Calculated properties

## Cd3HfRh8 in P3m1
MACE-MPA-0 (machine-learned potential) results
average volume per atom: 16.3 A^3/atom

## manganese hexafluorotitanate (MnTiF6) in P-1, triclinic, biaxially strained by -3% in the (010) plane
HSE06 hybrid DFT results
highest spin moment of any atom: 4.406 μB

## LiYbTe2 in Fd-3m, cubic
TASK results
effective mass of electrons: 0.37 m_0

## In7GaTe3Se5 in P3m1, at 4.5 GPa
r2SCAN+D3(BJ) results
average volume per atom: 27.8 A^3/atom

## C4H3N3 in Pc, +4.5% uniaxial strain along [001]
rVV10 results
remark: doubtful
effective mass of electrons: 3.01 m_0

## tungsten carbide (WC) in P2_13, cubic
HSE06 hybrid DFT results
calculated band gap: 0.00 eV
measured: WC (P-6m2): band gap = 0 eV (a metal, no gap)

## Pd5As in C2/m, monoclinic
MACE-MPA-0 (machine-learned potential) results
average volume per atom: 15.5 A^3/atom
measured: Pd5As (C2): volume = 14.81 Å³/atom (diffraction)

## Ta2WGe2 in P4/mbm, tetragonal
GGA-PBEsol results
N(E) within ~0.2 eV of EF: 0.546 states/eV per atom

## Ba2BiTaO6 in R-3, at 4 GPa
evGW0@PBEsol results
calculated band gap: 3.60 eV
measured: Ba2BiTaO6 (R-3): band gap = 3.2 eV (film, 40 nm, optical absorption)

## ZrTi3Te8 in R-3m, rhombohedral
rVV10 results
ΔHf: -0.67 eV atom⁻¹

## TiCr5Ga2 in P-4m2, tetragonal, ε_[100] = +1.5%, uniaxial
r2SCAN meta-GGA results
c-axis length: 4.563 Å
D_calc: 7.433 g/cm^3
minimum first-shell coordination distance d_min of Ti: 2.271 Å
distance from Ti to its farthest first-shell neighbor: 2.292 Å
average strain perpendicular to the loading direction: -0.338 %

## Pt2Ru2GeSi3 in Pm, monoclinic
LAK results
remark: doubtful: it includes the strain energy of another functional's geometry
ΔHf: -0.56 eV atom⁻¹